DFT results

r2SCAN+rVV10 predicts that Mo substituting for Ti in NiAs-type TiSe (space group P63/mmc) (1 in 18) has an energy of substitution of 2.26 eV. HSE06 hybrid DFT gives a Ca_{Mg} center in Sr-åkermanite (distrontium magnesium disilicate) (1/4 substitution) a calculated max. energy gap near EF of 6.178 eV and a calculated E_LUMO − E_HOMO of 6.178 eV. Experiment gives undoped Sr2MgSi2O7 (P-421m) an optical gap of 7.29 eV (powder, 10 K, host exciton peak in synchrotron VUV excitation spectrum). SCAN gives the (10-11) surface of ilmenite-type MgGeO3 (space group R-3) (12.3 Å film) an electron affinity of 3.12 eV. DFT-LDA predicts that a neutral S vacancy in Mo2SSe3 (space group P3m1) (24-atom cell, from the pure elements) (remark: doubtful: it includes the strain energy of another functional's geometry) has a defect formation enthalpy ΔHf of 3.85 eV. v2-sregTM gives a neutral Ge_{Se} center in PtGeS2Se (space group C2/m, #12) (30-atom simulation cell) a calculated max. energy gap near EF of 0.993 eV and a calculated E_LUMO − E_HOMO of 0.993 eV. DFT-LDA gives a neutral Bi vacancy in Bi2Sb2SeTe5 (space group C2/m) (30-atom cell, from the pure elements) (remark: doubtful: it includes the strain energy of another functional's geometry) a defect formation enthalpy ΔHf of 2.97 eV. HSE06 hybrid DFT gives a neutral V_{Mn} center (site 2 of 3) in Mn3Se4Te2 (space group P3m1, #156) (36-atom simulation cell) a largest on-site spin moment of 3.920 μ_B. AM05 gives HfCu2Al (space group P63/mmc, #194) a near-Fermi-level density of states (DOS, window half-width ≈ 0.4 eV) of 0.363 states/eV per atom. HISS predicts that CdHgSeTe(110) (space group Pmc21, #26) (thickness t = 7.7 Å) has an ionisation energy of 6.03 eV. SevenNet-0 (machine-learned potential) gives Hf substituting for Nb in Nb2CrFe3 (space group P63/mmc) (1 in 12) an energy of substitution of -0.55 eV. HSE06 hybrid DFT predicts that Au3Ag2In4(11-20) (space group P3m1, #156) (thickness t = 6.7 Å) has a calculated band gap of 0.00 eV. PET-OMat-S (machine-learned potential) predicts that Ti2MoMn3 (space group P4/mmm, #123) has a lowest optical-branch frequency at the BZ center (negative for an imaginary mode) of 104.3 cm^-1.